Computed values

According to PET-OMAD-S (machine-learned potential), orthorhombic SnSrS$_{2}$ (space group Pmc2$_{1}$) has a ΔE$_{f}$ of -1.35 eV per atom.

At the PBEsol0 level, MgGeSbAs (space group C2) (C2 order with 67% unlike pairs) shows a calculated energy band gap of 1.46 eV.

At the HISS level, monoclinic Sn$_{5}$Ag$_{3}$ (space group Cm) shows a mean atomic volume of 24.0 Å³ per atom.

At the PET-OMat-S (machine-learned potential) level, Cu2TlSe2 (space group I4/mmm) shows a mean atomic volume of 21.5 Å³ per atom.

According to MACE-MPA-0 (machine-learned potential), tetragonal ZrMgF$_{6}$ (space group P4/mmm) (ordering with P4/mmm symmetry, 33% of pairs unlike) has a total-energy difference E − E(ordered Fm$\bar{3}$m) of 275.4 meV atom⁻¹.

At the DFT (PBEsol) level, tetragonal Al$_{4}$AuCuHf$_{6}$ (space group I4/mmm) (remark: without LO-TO splitting) shows a highest phonon wavenumber at q = 0 (without LO–TO splitting) of 318 1/cm.

According to HSE06+D3, cubic CS$_{2}$ (space group Pa$\bar{3}$) has a unit cell dimension a of 7.167 Å, a ρ of 1.374 g/cm³, an average nearest-neighbor distance of 1.542 Å, a shortest S–neighbor distance in the first coordination shell of 1.542 Å and a first-shell S bond distance (max.) of 1.542 Å. As measured, CS2 (Cmce) has a density of 1.554 g/cm³.

According to DFT (r2SCAN), trigonal Ni$_{2}$CoTi$_{2}$Si$_{4}$ (space group P$\bar{3}$m1) has a mean atomic volume of 13.8 Å³ per atom.

According to DFT-LDA, Hg6S4SeTe (space group P3m1) (-1% uniaxial strain along [11-20]) has a calculated energy band gap of 0.00 eV.

At the DFT (PBEsol) level, CdGaPTe (space group R3m) shows a calculated energy band gap of 0.00 eV.

According to DFT (r2SCAN), orthorhombic Ga$_{3}$Cu$_{12}$Ge (space group Fmm2) ((100) in-plane biaxial strain of +0.5%) has a first-shell Ga bond distance (max.) of 2.642 Å and an out-of-plane strain ε$_{⊥}$ for the (100) orientation of -0.340 %.

According to PET-OMAD-S (machine-learned potential), tetragonal MgCu$_{2}$GeSe$_{4}$ (space group I$\bar{4}$) has a mean atomic volume of 22.3 Å³ per atom.

At the HSEsol level, tetragonal Ga$_{2}$NbV$_{2}$ (space group P4/mbm) shows a calculated energy band gap of 0.00 eV.

According to hybrid DFT (HSE06), hexagonal GaFeO$_{3}$ (space group P6$_{3}$/mmc) (two-up, two-down spin sequence) has a maximum spin magnetic moment on a single atom of 4.257 μB and an energy relative to the FM-initialized state of -0.166 meV per Fe atom. Experimentally, GaFeO3 (Pna21) has an ordered moment of 4.5 μB (for Fe, Fe2 site).

At the DFT (PBEsol) level, rhombohedral CuLaF$_{6}$ (space group R$\bar{3}$m) (remark: doubtful) shows an electron band mass of 1.04 m0.

According to r2SCAN+D3(BJ), triclinic C$_{6}$H$_{4}$ClBi$_{3}$ (space group P$\bar{1}$) has a ΔE$_{f}$ of 0.54 eV per atom.